DFT results

Crystal; Symmetry; Case; Functional; Remark; Result; expt.
BZO (BaZrO₃); No. 140; -; r²SCAN0; -; calculated band gap 5.87 eV; BaZrO3 (cubic perovskite, Pm-3m): band gap = 4.76 eV (UV-visible transmittance)
CaCdCu₄O₆; No. 25; -; WC; doubtful: it includes the strain energy of another functional's geometry; E_form -1.10 eV per atom; -
Cu₅InF₈; No. 12; -; DFT-r2SCAN; doubtful: it relaxed to a cell whose proportions differ from the given one's by over 8%; E_form -1.54 eV per atom; -
Ti₂Ag₃; No. 139; under 15 GPa pressure; HSEsol; -; calculated band gap 0.00 eV; -